When ZrO2 (phase not stated) is measured, the band gap is 5.8 eV (indirect). HSE06 gives ZrO2 (P4/n) a computed band-gap energy of 5.00 eV.
HSEsol gives PdCs2Br5 (I4/mmm) a computed band-gap energy of 0.82 eV.
r2SCAN gives Co3ZrB2 (R-3m) a computed band-gap energy of 0.00 eV.
PBE predicts that CuSe3S6 (C2) has a computed band-gap energy of 1.14 eV.
HSE06 gives trirutile-type Fe2LiF6 a computed band-gap energy of 0.92 eV.
HSE06 predicts that LiSbS2 (C2/c) has a computed band-gap energy of 2.21 eV.
r2SCAN0 gives BeH2B2O5 (P1) a computed band-gap energy of 10.44 eV.
r2SCAN gives SnNa2F6 (Fddd) a computed band-gap energy of 6.01 eV.
r2SCAN+U predicts that NiLa2GeO6 (R-3) has a computed band-gap energy of 3.60 eV.
HSE06 predicts that BaGa2Te4 (I422) has a computed band-gap energy of 1.25 eV.
HSE06 gives BaB2C4 (Amm2) a computed band-gap energy of 0.00 eV.
HSE06 gives TcRb2F6 (P-3m1) a computed band-gap energy of 4.46 eV.
HSEsol gives LuLi3O3 (P2_1/m) a computed band-gap energy of 6.22 eV.
Experiment gives Cr2O3 (R-3c) a band gap of 3.5 eV (eskolaite). r2SCAN+U gives Cr2O3 (R-3c) a computed band-gap energy of 3.03 eV.
optB86b-vdW gives SnGa2Cl8 (C2/m) a computed band-gap energy of 3.24 eV.
HSE06 gives ZrNa8O6 (R-3) a computed band-gap energy of 4.35 eV.
GW (G₀W₀@r2SCAN) predicts that AuNa5As2 (R-3m) (start: r²SCAN) has a computed band-gap energy of 1.36 eV.
r2SCAN+U+rVV10 predicts that FeRbCl3 (C2/c) has a computed band-gap energy of 2.95 eV.
HSE06 gives ordered ThI0.5Cl3.5 (C2) a computed band-gap energy of 4.04 eV.
r2SCANh gives TiCu4S4 (I-42m) a computed band-gap energy of 2.24 eV.
PBE predicts that Mo2OsB2 (P4/mbm) has a computed band-gap energy of 0.00 eV.
r2SCAN+D4 predicts that SbPO4 (P2_1/m) has a computed band-gap energy of 4.66 eV.
PBE predicts that RuAs3 (Im-3) has a computed band-gap energy of 0.00 eV.
When LiSrAlF6 (P-31c) is measured, the optical gap is 10.4 eV (optical absorption edge). r2SCAN predicts that LiSrAlF6 (P6322) has a computed band-gap energy of 8.25 eV.
In the lab, Mg3SbN (Pm-3m) shows a smallest direct gap of 1.3 eV (film, 295 K, optical absorption onset). GW (G₀W₀@r2SCAN) predicts that antiperovskite Mg3SbN (start: r²SCAN) has a computed band-gap energy of 1.73 eV.
r2SCAN predicts that MnLu3NaF12 (P3) has a computed band-gap energy of 5.32 eV.
HSE06 gives IrK4O4 (C2/m) a computed band-gap energy of 2.40 eV.
GW (G₀W₀@r2SCAN) predicts that TiNa2S3 (C2/m) (start: r²SCAN) has a computed band-gap energy of 2.20 eV.
HSE06 predicts that Tl2CaC2O6 (P-6m2) has a computed band-gap energy of 3.45 eV.
r2SCANh gives TiBeN2 (I-42d) a computed band-gap energy of 3.00 eV.
r2SCAN gives β-tridymite-type BeF2 (P63/mmc) a computed band-gap energy of 8.63 eV.
r2SCAN gives Ni2CoFe (P4/mmm) a computed band-gap energy of 0.00 eV.